First-principles data

Formula & Space group & Functional & Remark & net spin moment [μB per atom] & experimental value \\
\hline
YNi & Cmcm & DFT-r2SCAN & - & 0.00 & - \\
SbTe$_{2}$ & P3m1 & r2SCAN+D4 & - & 0.00 & - \\
BaSr2GeO5 & I4/mcm & DFT-HSE06 & - & 0.00 & - \\
Ba$_{2}$La$_{2}$Bi$_{3}$ & R$\bar{3}$m & r2SCAN+rVV10 & the magnetic order is undecided & 0.14 & - \\
CsPd$_{4}$Se$_{2}$Cl$_{4}$ & I$\bar{4}$m2 & DFT-r2SCAN & - & 0.00 & - \\
Sr4TaN4 & P-1 & DFT-r2SCAN & - & 0.00 & - \\
LiMgCd$_{3}$Zn$_{3}$InS$_{9}$ & Pm & r2SCAN+rVV10 & - & 0.00 & - \\
MnNiAl$_{2}$ & I4/mmm & DFT-r2SCAN & - & 0.00 & Ni0.5Mn0.5Al (alloy, Pm-3m): saturation moment per atom = 0.385 μB (4 K, vibrating sample magnetometry) \\
BiCu24As7S32 & P-42m & r2SCANh & - & 0.00 & - \\
LiGe$_{2}$(AsO$_{4}$)$_{3}$ & R$\bar{3}$c & r2SCAN+rVV10 & - & 0.00 & - \\
NaPtAsS$_{2}$ & Cmc2$_{1}$ & rev-vdW-DF2 & - & 0.00 & - \\
La$_{3}$Si & Cmcm & DFT-r2SCAN & - & 0.00 & - \\
Nb$_{3}$Zn & P4/nmm & DFT-r2SCAN & - & 0.00 & - \\
Hf$_{7}$SnO$_{16}$ & P2 & DFT-r2SCAN & - & 0.00 & - \\
ScSbTe$_{3}$ & Pnma & HSE06+D3 & - & 0.00 & - \\
Sc$_{2}$Ti$_{2}$ON$_{2}$ & R$\bar{3}$m & DFT-r2SCAN & - & 0.00 & - \\
Zr$_{2}$Al$_{4}$C$_{5}$ & R$\bar{3}$m & DFT-r2SCAN & - & 0.00 & - \\
Sb$_{2}$AsS$_{2}$ & C2/m & r2SCAN+D4 & - & 0.00 & - \\
FeNi$_{3}$ & P4/mmm & DFT-r2SCAN & - & 1.24 & FeNi3 (Cu3Au type, Pm-3m): saturation moment per atom = 1.2 μB (0 K, ordered state) \\
Fe$_{4}$Co$_{3}$Ir & Im$\bar{3}$m & DFT-r2SCAN & - & 2.37 & - \\
Rb$_{2}$LaThO$_{3}$N & Pbcm & r2SCAN+rVV10 & - & 0.00 & - \\
PdBi & P6$_{3}$/mmc & r2SCAN+rVV10 & - & 0.00 & - \\
Sr16AuZr7O32 & P-1 & DFT-PBEsol & the magnetic order is undecided & 0.02 & - \\
Na$_{2}$CuSbS$_{4}$ & I$\bar{4}$ & DFT-HSE06 & - & 0.00 & - \\